BiGaSeO6 (P-31c) | r²SCAN | volume: 12.0 Å³/atom
KZn4P3 (potassium zinc phosphide) (R-3m) | r²SCAN | volume: 19.9 Å³/atom [experiment: volume = 20.19 Å³/atom (200 K, diffraction)]